{"formula": "rutile PbO2", "experiment": "formation enthalpy -277.4 kJ/mol (plattnerite, 298.15 K)", "xc": "r2SCAN0", "formation energy from the elements [eV per atom]": -0.89}
{"formula": "CaAl4O7", "sg": "C2/c", "experiment": "a = 12.886, b = 8.883, c = 5.442 Å (295 K, powder X-ray diffraction, on the paper's own axes)", "xc": "vdW-DF2", "a-axis lattice constant [Å]": 12.995, "cell parameter along the b axis [Å]": 9.012, "cell length c [Å]": 5.552, "unit-cell angle β [°]": 105.13}